Computed values

Formula, Space group, System, Method, Bulk modulus [GPa], lab value
B2 RhZn, -, -, PET-OMAD-S (machine-learned potential), 190, -
Ta3NbC2, P3m1, -, PET-MAD-S 1.6 (machine-learned potential), 240, -
KScTe2, R-3m, -, PET-MAD-S 1.6 (machine-learned potential), 24, -
galena (lead sulfide), -, -, GGA-PBEsol, 60, "bulk modulus 58.6 GPa (galena, 298 K, adiabatic, from single-crystal constants)"
AlB2-type niobium diboride, P6/mmm, -, GGA-PBEsol, 303, -
BaAgSb, P6_3/mmc, -, PET-OMAD-S (machine-learned potential), 41, -
TiMoC, I4_1md, -, r²SCAN, 203, -
TiTaW2, P4/mmm, -, PET-OMat-S (machine-learned potential), 205, -
AlBAs2, P-4m2, -, GGA-PBEsol, 96, -
body-centered cubic vanadium, -, -, DFT-LDA, 209, bulk modulus 162 GPa
TiVCN, P3m1, -, PET-OMat-S (machine-learned potential), 274, -
Sc2GaN3, I4/mmm, -, GGA-PBEsol, 210, -
AlIn3N4, Cm, -, GGA-PBEsol, 148, -
Cu3Au-type NaPb3, -, -, PET-OMAD-S (machine-learned potential), 34, -
B2 MgLa, Pm-3m, -, MACE-MPA-0 (machine-learned potential), 38, -
ZrSiC2, P3m1, -1.2% strain applied along the [11-20] axis, GGA-PBEsol, 168, -
beryllium carbide, Fm-3m, -0.8% strain applied along the [111] axis, GGA-PBEsol, 212, -
TaNb3C4, Pm-3m, -, GGA-PBEsol, 328, -
B2 ScZn, Pm-3m, -, PET-OMAD-S (machine-learned potential), 75, -
cubic cadmium selenide, F-43m, -, GGA-PBEsol, 52, "CdSe (wurtzite, P63mc): bulk modulus 53 GPa"
CuZnP, F-43m, -, PET-OMat-S (machine-learned potential), 89, -
YScTa2O8, P2, -, GGA-PBEsol, 133, -
NaFeAs, P4/nmm, -, PET-OMAD-S (machine-learned potential), 48, "bulk modulus 52.3 GPa (powder, synchrotron X-ray diffraction below 2.1 GPa)"
KInSe2, I4/mcm, -, GGA-PBEsol, 23, -
Mg2Ni3B, R-3m, -, GGA-PBEsol, 153, -
K4ClF3, Pm-3m, -, GGA-PBEsol, 27, -
barium-I, -, at 1.5 GPa, GGA-PBEsol, 13, Ba (Im-3m) at ambient pressure: bulk modulus 10 GPa
ScY2GaN4, R-3m, -, PET-OMat-S (machine-learned potential), 168, -
TiFe, Pm-3m, -, GGA-PBEsol, 211, -
NaZnAs, P4/nmm, -, PET-OMAD-S (machine-learned potential), 40, -
Al4AsP3, P-43m, -, PET-OMAD-S (machine-learned potential), 78, -
L12 HfIr3, -, -, GGA-PBEsol, 308, "bulk modulus 279 GPa (powder, high-pressure X-ray diffraction)"